Simulation summary

RPBE predicts that In2Sc2GaAlN6 (space group Cm) has an effective mass of electrons of 0.29 m0.
PET-OMat-S (machine-learned potential) gives Ti2Pt2GeSi (space group R3m) a bulk modulus B_0 of 158 GPa.
PBEsol+D3 gives a (110) film of GaSb (about 9 Å thick) a valence band maximum below the vacuum level of 4.44 eV.
BLYP predicts that the indium scandium selenide InScSe3 (space group P63/mmc, #194) has a calculated occupied-unoccupied gap of 0.097 eV.
PW91 gives a (111)-oriented surface of beta-cobalt (4.0 Å film) a net spin moment of 1.67 μB/atom.
LDA gives Pd3In (space group Pm-3m) a cell parameter a of 3.938 Å, a crystal density of 11.81 g/cc, a mean nearest-neighbour distance of 2.784 Å and a smallest interatomic separation of 2.784 Å.
GGA-PBEsol predicts that the (11-20) surface of WMoC2 (space group P-6m2) (8.7 Å film) has an electron work function of 4.55 eV.
WC gives a (001)-oriented surface of rock salt lead sulfide (6.0 Å film) a valence band maximum below the vacuum level of 4.54 eV. In the lab, PbS (Fm-3m) shows an ionisation energy of 5 eV (photoemission threshold).
GGA-PBEsol gives strontium at the magnesium position in magnesium osmium hydride Mg2OsH6 (space group Fm-3m, #225) (1 in 8) a cell parameter a of 6.746 Å, an avg. dopant–NN distance (12 neighbors) of 2.499 Å and a relative change in volume per atom of 6.155 %.
GGA-PBEsol gives a neutral Ag interstitial in CuAg7O4 (space group R-3m) (24-atom cell) a maximum host-atom displacement of 1.276 Å.
LDA predicts that the (100) surface of Mg4ZnO5 (space group C2/m) (17.2 Å film) (remark: doubtful: it includes the strain energy of another functional's geometry) has a specific surface energy of 3.43 J/m².
r²SCAN predicts that neutral interstitial fluorine in germanium-III (24-atom cell, from the pure elements) (remark: doubtful: it includes the strain energy of another functional's geometry) has a defect formation energy of -2.11 eV.
PBE+D3(BJ) predicts that bismuth at the tin position in tungsten tin selenide WSnSe4 (space group P-6m2, #187) (1 in 4) has a DOS near E_F (about ±0.4 eV) of 0.342 states/eV per atom.
LDA gives the (110) surface of MnFeB8 (space group P2/m) (5.0 Å film) a DOS near E_F (about ±0.2 eV) of 0.231 states/eV per atom, a spin polarization ratio near the Fermi energy of 2.32 % and a largest single-site spin moment (m_max) of 0.547 Bohr magnetons.
rev-vdW-DF2 gives B1 lithium chloride a volume of 16.8 Å³/atom. In the lab, it shows a volume of 17.00 Å³/atom (diffraction).
r²SCAN gives a (101)-oriented surface of intermetallic FeCu4Al5 (space group P4/mmm, #123) (5.7 Å film) (remark: doubtful) a calculated electronic band gap of 0.00 eV.
GGA-PBE gives a (0001)-oriented surface of indium copper oxide InCu3O2 (space group R-3m, #166) (13.0 Å film) an electron affinity of 3.93 eV.
MACE-MPA-0 (machine-learned potential) predicts that gallium at the aluminum position (next to 1 As and 3 Sb) in BiAl3AsSb (space group P3m1, #156) (1 in 12) has a ΔE_sub of 0.02 eV.
GGA-PBEsol gives lanthanum at the strontium position (4-fold site) in Sr5Si2Se (space group P4/mmm, #123) (10% La) a DOS near E_F (about ±0.4 eV) of 0.524 states/eV per atom.
vdW-DF-cx predicts that CrSiTe3 (chromium silicon telluride) (space group R-3, #148) has a net spin moment of 0.60 μB/atom. Experiment gives it a saturation moment per atom of 0.6 μB (layered van der Waals honeycomb, single crystal, 2 K, isothermal magnetization).
HSE06 predicts that a (11-20)-oriented surface of ordered Cs0.5Rb0.5Cl0.5I0.5 (space group R3m, #160) (5.1 Å film) has an electron affinity of 1.37 eV.
GGA-PBE gives a neutral Li vacancy (13-fold site) in Li15Si4 (space group I-43d) (38-atom cell, Li-rich) (remark: doubtful: it includes the strain energy of another functional's geometry) a defect formation energy of 1.25 eV.
r²SCAN gives a neutral Hf vacancy (next to 3 C and 3 N) in Hf2ZrCN2 (space group P3m1) (24-atom cell) a mean outward relaxation of the nearest neighbours around the defect of 0.108 Å and a maximum host-atom displacement of 0.127 Å.
GGA-PBEsol predicts that a (11-20)-oriented surface of WC-type niobium nitride (7.3 Å film) has a DOS near E_F (about ±0.2 eV) of 0.552 states/eV per atom.
HSE06@PBE predicts that the (10-10) surface of 6H-ZnS (space group P63mc) (11.1 Å film) has a calculated electronic band gap of 2.00 eV. Experimentally, bulk ZnS (6H, P63mc) has a band gap of 3.84 eV.
GGA-PBEsol predicts that a (001)-oriented surface of ordered NiGe0.5Si0.5 (space group P21/m, #11) (5.7 Å film) has a DOS near E_F (about ±0.2 eV) of 0.510 states/eV per atom.
rVV10 predicts that WMo2VS6O2 (space group Cm) (remark: doubtful: it includes the strain energy of another functional's geometry) has a formation enthalpy of -1.18 eV per atom.
HSE06 predicts that a sheet of Sn2PbGe3Se6 has a calculated electronic band gap of 1.44 eV.
PET-OMat-S (machine-learned potential) predicts that the tantalum niobium carbide Ta2NbC3 (space group P-3m1, #164) (remark: without LO-TO splitting) has a highest phonon wavenumber at q = 0 (without LO–TO splitting) of 623 cm^-1.
SevenNet-0 (machine-learned potential) gives arsenic at the silicon position in lanthanum copper silicide LaCu2Si2 (space group I4/mmm, #139) (1 in 10) a ΔE_sub of -0.36 eV.
GGA-PBE predicts that the (10-10) surface of wurtzite AlN (space group P63mc) (13.5 Å film) has a valence band maximum below the vacuum level of 5.66 eV. Experimentally, AlN (P63mc) has an ionisation energy of 9.5 eV (air-exposed epitaxial film, unchanged after sputter and anneal, synchrotron ARUPS).
rev-vdW-DF2 gives MnInPCl (space group R3m, #160) a cell parameter a of 3.289 Å, a unit-cell parameter c of 25.64 Å, a crystal density of 4.897 g/cc, a mean nearest-neighbour distance of 2.560 Å and a mean interlayer d-spacing of 8.547 Å.